Computed values

AlTlCu₂S₄ (space group I4̄2m, tetragonal) by PBEsol (remark: doubtful: two programs disagree under PBEsol) → in-plane (⊥ c) lattice thermal conductivity at 300 K 6.995 W m⁻¹ K⁻¹
anatase TiO₂ by r²SCAN (remark: doubtful: two programs disagree under PBEsol) → in-plane (⊥ c) lattice thermal conductivity at 300 K 11.80 W m⁻¹ K⁻¹, average κ_L at 300 K (isotopically pure) 10.28 W m⁻¹ K⁻¹; vs experiment: TiO2 (I41/amd): thermal conductivity = 13.9 W/(m K) (film, 345 nm, in the basal plane, 295 K, beam-offset time-domain thermoreflectance)
w-AlN by r²SCAN (remark: doubtful) → in-plane (⊥ c) lattice thermal conductivity at 300 K 336.3 W m⁻¹ K⁻¹; vs experiment: thermal conductivity = 2.85 W/(cm K) (2H)
Ga₂PBi (space group P4̄m2, tetragonal) by PBEsol (remark: doubtful: two programs disagree under PBEsol) → in-plane (⊥ c) lattice thermal conductivity at 300 K 10.02 W m⁻¹ K⁻¹